DFT results

HISS run on Zr4GeSi [I422, No. 97], ε_biax = -3% in the (100) plane (remark: without LO-TO splitting) finished: highest Γ-point phonon frequency = 352 cm⁻¹
HSE06 run on B20 NiSi (remark: without LO-TO splitting) finished: highest Γ-point phonon frequency = 384 cm⁻¹; vs experiment: NiSi (Pnma): highest zone-centre phonon = 398 cm⁻¹ (film, Raman scattering at room temperature)